Computed values

As measured, HfSiTe (P4/nmm) has a volume of 21.84 Å³/atom (diffraction). When HfSiTe in P4/nmm is calculated with r2SCAN+D4, the mean atomic volume is 22 A^3/atom.
We ran r2SCAN meta-GGA on the (10-1) Ba2Pd9Sb3 surface in C2/c and found that its work function φ is 3.1 eV.
When the (001) ScCu surface in Pnma is calculated with r2SCAN meta-GGA, the work function φ is 3.5 eV.
When V on Ga's site in AgMg2GaTe4 in I-42m is calculated with the study of a defect (r2SCAN+rVV10, against HSE06's band edges), the ΔE_f of the defect at midgap under optimal growth conditions for its formation is 0.91 eV.
We ran r2SCAN+D4 on the (201) orthorhombic BiSbSe3 surface and found that its γ_surf is 0.3 J/m².
When Ga0.5In0.5Sb (alloy, F-43m) is measured, the band gap is 0.43 eV. When CuAu-ordered InGaSb2 in P-4m2 is calculated with r2SCANh, the computed lowest direct bandgap is 0.47 eV, the ρ is 5.61 g/cm3 and the energy relative to competing phases is 20 meV/atom.
We ran r2SCAN meta-GGA on CdBe4Te5 in I-4 (elements: metals) and found that its lowest E_f (antisite pair) is 0.31 eV.
When the phosphorus interstitial (P_i) in aluminum monosulfide in R3m is calculated with the study of a defect (r2SCAN+rVV10, against HSE06's band edges), the ΔE_f of the defect at midgap under optimal growth conditions for its formation is 2.31 eV and the energy to form the interstitial from its elemental reservoir at a mid-gap Fermi level is 0.85 eV.
We ran r2SCAN meta-GGA on CuZr7O16 in P1 and found that its net magnetization is 0.0 μB per atom.
When Li2Pd2Al in R-3m is calculated with r2SCAN+rVV10, the net magnetization is 0.0 μB per atom.
We ran r2SCAN meta-GGA on the (001) Ti9In3O2 surface in C2/m and found that its adsorption energy of intact H2 (r²SCAN) is -0.20 eV.
When the (10-14) SrGaGe surface in P6_3/mmc is calculated with r2SCAN meta-GGA (remark: on (10−14), next to Ge and Sr), the r2SCAN activation energy for dissociation of adsorbed H2 is 0.53 eV, the r2SCAN H2(g) dissociative chemisorption barrier is 0.43 eV and the E_TS for H2 dissociation in r2SCAN is 0.43 eV.
We ran r2SCAN meta-GGA on Ni3Pt4 in I4/mmm and found that its modulus of elasticity in shear is 100 GPa and its modulus of elasticity is 263 GPa.
When chalcopyrite BeSnAs2 in I-42d is calculated with r2SCANh, the heat of formation is -0.3 eV/atom.
When the (201) V3Si2 surface in P4/mbm is calculated with GGA-PBEsol, the γ_surf is 2.4 J/m².
We ran optB86b-vdW on cesium silver bismuth bromide in Fm-3m and found that its net magnetization is 0.0 μB per atom.
When La4Ge3 in I-43d is calculated with r2SCAN meta-GGA, the heat of formation is -1.0 eV/atom.
When Hf3C2 in Fddd is calculated with r2SCAN+rVV10, the ρ is 12.55 g/cm3, the energy relative to competing phases is -12 meV/atom, the crystal binding energy relative to isolated atoms is 8.05 eV/atom and the DOS(E_F) is 0.28 per eV per atom.
We ran RPBE on the (110) surface of Co2VSi in Fm-3m and found that its RPBE-calculated oxygen adsorption energy ΔE_O* is -1.37 eV, its RPBE-calculated carbon adsorption energy ΔE_C* is 1.05 eV and its RPBE adsorption energy difference E_ads(C) − E_ads(O) is 2.42 eV.
We ran a hydrogen-like model (on r2SCAN's band mass) on interstitial Ga in CuInSnSe4 in I-4 (remark: a hydrogen-like estimate) and found that its donor ionisation energy (E_C − E_D) is 0.01 eV.
Measurements on PdSb (P63/mmc) find a volume of 20.10 Å³/atom (diffraction). We ran r2SCAN+rVV10 on NiAs-type palladium antimonide and found that its mean atomic volume is 20 A^3/atom.
We ran r2SCAN meta-GGA on ScGeSe in P4/nmm and found that its ρ is 5.55 g/cm3, its energy relative to competing phases is 140 meV/atom, its crystal binding energy relative to isolated atoms is 4.65 eV/atom and its DOS(E_F) is 0.35 per eV per atom.
We ran r2SCAN meta-GGA on a dilute S solute in ordered Ta0.5Nb2.5C2 in C2/m and found that its solution energy of S on the C site is -0.11 eV, its C-site substitutional solution enthalpy of S at solute saturation is 1.95 eV and its volume change per S atom substituting for C is 9.8 Å^3.
When LiGa3As2Te2 in P-4m2 is calculated with DD-r2SCANH with spin-orbit coupling, the computed VBM–CBM gap is 1.4 eV.